At the GGA-PBEsol level, SiGe2N4 (space group P21/m) shows an average volume per atom of 11.7 Å³ per atom.
At the GGA-PBE level, TaAlCa2O6 (space group #123) (remark: doubtful) shows a CBM effective mass of 0.42 m_0.
According to GGA-PBEsol, Nb4C3Si MAX phase (applied [0001]–[1-100] shear of +3.6%) has a mean nearest-neighbor separation of 2.227 Å, a shortest center-to-vertex distance in the C coordination polyhedron of 2.141 Å and a maximum distance from C to its first-shell neighbors of 2.279 Å.
In the lab, K2PtCl4 (P4/mmm) shows a formation enthalpy of -254.7 kcal/mol (298 K). According to optB88-vdW, K2PtCl4 (space group P4/mmm) (remark: doubtful: it includes the strain energy of another functional's geometry) has a formation enthalpy of -1.67 eV per atom.
At the GGA-PBEsol level, Al2NiRh (space group #123) (-1.2% [001] uniaxial strain) shows an average volume per atom of 12.5 Å³ per atom.
At the GGA-PBE level, zinc-blende aluminium nitride ((111) in-plane biaxial strain of -1%) (remark: doubtful) shows an orientationally averaged effective hole mass (harmonic average) of 0.658 m_0.
At the GGA-PBEsol level, SiGe (space group Pmma) (-3% biaxial strain in the (010) plane, other dimensions held) shows a strain energy of 26.13 meV atom⁻¹ and a mean biaxial stress (tension positive) of -6.807 GPa.
According to GGA-PBE, Ni2RuPtSi4 (space group #6) ((001) biaxial strain, ε∥ = +1.6%, ε⊥ = 0) has a mean nearest-neighbor separation of 2.381 Å, a shortest center-to-vertex distance in the Ni coordination polyhedron of 2.333 Å and a maximum distance from Ni to its first-shell neighbors of 2.889 Å.
According to r²SCAN, ordered In0.5Ga0.5As (space group #123) has an average volume per atom of 21.9 Å³ per atom.
At the r²SCAN level, a sheet of SnWS2Se2 (remark: doubtful) shows a N(E) within ~0.2 eV of EF of 0.243 states/eV per atom.
According to GGA-PBEsol, YScAlN3 (space group P3m1) has a formation enthalpy of -1.61 eV per atom.
At the GGA-PBEsol level, NiRuSi2 (space group #4) shows a bulk elastic modulus of 232 GPa.
At the LDA level, α-Sr3P2O8 (space group R-3m) shows a theoretical bandgap energy of 5.44 eV.
At the optB88-vdW level, rhombohedral graphite (carbon) (space group #166) (initial structure: R-3m, variant 2) shows a relative energy vs. the P63/mmc polymorph of -1.65 meV atom⁻¹.
According to Stillinger-Weber (force field), a sheet of Mo3WS8 (+1.6% biaxial strain in its plane) has a strain energy of 6.001 meV atom⁻¹ and an avg. in-plane σ2D (tension > 0) of 2.048 N/m.
Experimentally, Sn (I41/amd) has a volume of 27.05 Å³/atom (diffraction). At the GFN1-xTB (tight binding) level, elemental tin (space group #194) shows an average volume per atom of 34.5 Å³ per atom.
At the SevenNet-0 (machine-learned potential) level, SnZrHfS6 (space group #156) shows a lowest zone-center optical phonon frequency (negative if imaginary) of 46.71 cm⁻¹.
At the GFN1-xTB (tight binding) level, alpha-trisilicon tetranitride ((0001) in-plane biaxial strain of -1.5%) shows a strain energy of 5.686 meV atom⁻¹ and a mean biaxial stress (tension positive) of -5.344 GPa.
As measured, In2Si2O7 (C2/m) has a volume of 11.89 Å³/atom (300 K, diffraction). At the LDA level, thortveitite-type indium pyrosilicate shows an average volume per atom of 11.7 Å³ per atom.
At the r²SCAN level, Ga2Al5As7 (space group C2) (+3% biaxial strain in the (100) plane) shows a theoretical direct band gap of 1.604 eV.
At the revPBE level, TiSiO4 (space group I-4) shows an average volume per atom of 21.1 Å³ per atom.
According to GGA-PBEsol, Co2PdSi6 (space group #71) has a formation enthalpy of -0.50 eV per atom.
According to PET-MAD-S 1.6 (machine-learned potential), Si4Ge3C (space group #215) ((001) in-plane biaxial strain of -1.5%) has an average volume per atom of 17.7 Å³ per atom.
At the HSEsol level, ordered Sc0.5Al0.5N (space group #164) shows a theoretical direct band gap of 2.465 eV.
According to revTPSS, Al2Ni4NbTi (space group #123) (remark: doubtful: it includes the strain energy of another functional's geometry) has a formation enthalpy of -0.52 eV per atom.
According to GGA-PBEsol, AlOs2Ta (space group #225) has a ρ of 16.65 g/cc, a mean nearest-neighbor separation of 2.671 Å, a unit cell dimension a of 6.169 Å and an avg. NN distance at the Ta site (8 neighbors) of 2.671 Å.
In the lab, GeTe (R3m) shows a shear modulus of 23.4 GPa (ultrasonic pulse-echo time of flight) and a Young's modulus of 50.9 GPa (resonant ultrasound spectroscopy at room temperature). At the GGA-PBE level, cubic germanium(II) telluride (space group #225) shows an arithmetic mean of the Voigt and Reuss shear moduli of 41.25 GPa, a Hill-averaged Young's modulus of 96.52 GPa, an elastic stiffness constant C11 of 148.2 GPa, an elastic stiffness constant C12 of -0.99 GPa and an elastic stiffness constant C44 of 27.12 GPa.
As measured, HgTe (zinc blende, F-43m) has a highest zone-centre phonon of 116 cm⁻¹ (film, 1.5 K, resonant Raman scattering). According to GGA-PBEsol, cubic mercury(II) telluride (space group #216) (+2.4% uniaxial deformation along [001], cell otherwise fixed) (remark: without LO-TO splitting) has a maximum zone-center phonon frequency (no LO-TO splitting) of 105 cm⁻¹.
At the GGA-PBE level, Ag6InSn (space group Pmm2) (+1.5% biaxial strain in the (100) plane) shows an average volume per atom of 20.2 Å³ per atom.
According to vdW-DF, V2PBr (space group Amm2) has a N(E) within ~0.4 eV of EF of 0.539 states/eV per atom and a largest local spin magnetic moment μ_spin of 1.996 μB.
At the RPBE level, TiMg2GeO6 (space group #146) (remark: doubtful: it includes the strain energy of another functional's geometry) shows a formation enthalpy of -2.30 eV per atom.
At the SevenNet-l3i5 (machine-learned potential) level, Na2Ge2Cl3Br3 (space group #115) shows a formation enthalpy of -1.02 eV per atom.